formula, symmetry, system, observed, functional, remark, result
USi2, I41/amd, -, -, DFT (r2SCAN), without LO-TO splitting, highest optical phonon frequency at Γ 501 cm^-1
GePdTi, "P-62m, hexagonal", uniaxial [0001] strain of +0.8%, "unstrained GePdTi (P-62m): volume 15.52 Å³/atom (293 K, diffraction)", hybrid DFT (HSE06), -, cell volume per atom 15.5 Å³/atom
Co2MnRu3, "Amm2, orthorhombic", -, -, DFT (PBEsol), -, density of electronic states g(E) within roughly 0.2 eV on either side of the Fermi level 1.123 states/eV per atom
Mg2SbAs3, Cmc21, -, -, WC, doubtful, conduction-band effective mass 0.38 mₑ
C2H9N4O4P, "Cc, monoclinic", at a pressure of 3 GPa, "C2H9N4O4P (Cc) at ambient pressure: volume 9.31 Å³/atom (293 K, diffraction)", rVV10, -, cell volume per atom 8.1 Å³/atom
PbNiC2O6, R-3m, -, -, PBEsol+DMFT, -, computed band gap 4.34 eV
As4Te3, "R-3m, rhombohedral", -, -, r2SCAN+D3(BJ), -, formation enthalpy 0.04 eV per atom
Pb7Se6Te, C2/m, -, -, DFT (PBEsol), -, computed band gap 0.24 eV
L21 AlPd2Ti, -, -, -, PET-OMat-S (machine-learned potential), -, cell volume per atom 15.3 Å³/atom
GeIr, "Pnma, orthorhombic", -, "a = 5.605, b = 3.484, c = 6.296 Å (orthorhombic MnP-type, Pnma setting, single crystal X-ray diffraction, on the paper's own axes)", DFT (r2SCAN), -, unit cell dimension a 5.570 Å; b-axis lattice constant 3.594 Å; cell parameter along the c axis 6.268 Å; mass density 14.02 g/cm³; average distance from each atom to its closest neighbor 2.484 Å; minimum distance from Ge to its nearest neighbors 2.484 Å
B4NP2As, Pm, -, -, PET-OMAD-S (machine-learned potential), -, lowest q = 0 optical phonon frequency ν_opt (minus sign if imaginary) 176.6 cm^-1
ordered Hf0.5Ti2.5C2, "P3m1, trigonal", at a pressure of 8 GPa, -, r2SCAN+SOC, -, density of electronic states g(E) within roughly 0.2 eV on either side of the Fermi level 0.294 states/eV per atom
Ge2O6Sn, "P-31m, trigonal", -, -, hybrid DFT (HSE06), doubtful: it includes the strain energy of another functional's geometry, formation enthalpy -1.72 eV per atom
ordered Sr0.5Ca1.5IrAgN, "Fmmm, orthorhombic", -, -, TPSS, doubtful: it includes the strain energy of another functional's geometry, formation enthalpy -0.49 eV per atom
Al7Ti3, "C2/m, monoclinic", under biaxial strain of -3.6% in the (001) plane, -, DFT (PBEsol), -, density of electronic states g(E) within roughly 0.2 eV on either side of the Fermi level 0.466 states/eV per atom; E(ε) − E(0) 34.56 meV/atom; mean in-plane stress σ∥ (positive = tensile) -9.958 GPa
Mn8Co10NiPd, I4/mmm, +2.4% biaxial strain in the (001) plane, -, DFT (PBEsol), -, unit cell dimension a 4.047 Å; cell parameter along the c axis 27.77 Å; mass density 8.717 g/cm³; average distance from each atom to its closest neighbor 2.433 Å; minimum distance from Ni to its nearest neighbors 2.533 Å; maximum distance from Ni to its first-shell neighbors 2.862 Å
cubic CsPbF3, Pm-3m, -, volume 22.12 Å³/atom (diffraction), DFT (LDA), -, cell volume per atom 20.8 Å³/atom
C7H8S, P21, -, -, HSE06+D3(BJ), -, conduction-band effective mass 1.33 mₑ
SSe5Sn7Te, "R3m, rhombohedral", -, -, PET-OMat-S (machine-learned potential), -, formation enthalpy -0.41 eV per atom
Al3FeHf3Pt2, "P-62m, hexagonal", -, -, DFT (LDA), doubtful, density of electronic states g(E) within roughly 0.2 eV on either side of the Fermi level 0.533 states/eV per atom
Ga6O12SSr4, "I-43m, cubic", under biaxial strain of +2.25% in the (001) plane, -, DFT (PBEsol), -, conduction-band effective mass 0.40 mₑ
Al7N5P2, I-4m2, -, -, DFT (r2SCAN), -, cell volume per atom 12.7 Å³/atom
Cu3Si2GeP6, C2, -, -, hybrid DFT (HSE06), -, computed band gap 0.00 eV
AuMgSn2, "Cmcm, orthorhombic", -, -, revTPSS, -, computed band gap 0.00 eV
N3WY, "Pmc21, orthorhombic", -, -, DFT (PBEsol), -, median optical transition energy E_med 4.865 eV
AlPt6Y2, "C2/m, monoclinic", "(001)-plane biaxial strain: +1.5%, cell clamped out of plane", -, DFT (r2SCAN), doubtful, E(ε) − E(0) 10.05 meV/atom
Y4Ta3NbO16, C2, on the lattice of Sc4Ta3NbO16, -, DFT (PBEsol), -, hole eff. mass (directional harmonic avg.) 1.312 mₑ
CdF3Na, "R3c, rhombohedral", "under uniaxial strain of +2% in the [11-20] direction, other dimensions fixed", -, DD-PBE0, -, computed band gap 8.29 eV
CoCuO4, "I41md, tetragonal", -, -, MS0, "doubtful: the run may have ended in a false, metastable or unconverged electronic or spin state", largest local spin magnetic moment μ_spin 0.710 Bohr magnetons
Bi5InSr2, "I4/mmm, tetragonal", -, -, DFT (PBEsol), -, lowest q = 0 optical phonon frequency ν_opt (minus sign if imaginary) 24.95 cm^-1
Ca2HfSe4, "P21/m, monoclinic", -, -, DFT (PBEsol), -, cell volume per atom 27.0 Å³/atom
CsAlSe2, C2/c, -, -, SevenNet-l3i5+D3(BJ) (machine-learned potential), -, Voigt–Reuss–Hill shear modulus 6.44 GPa; Young's modulus (Voigt–Reuss–Hill average) 16.56 GPa; ν_VRH 0.286; longitudinal sound speed in the polycrystalline material 2.353 km/s; transverse acoustic velocity vT in polycrystalline form 1.288 km/s; Debye temperature ΘD from the average sound velocity 132.0 K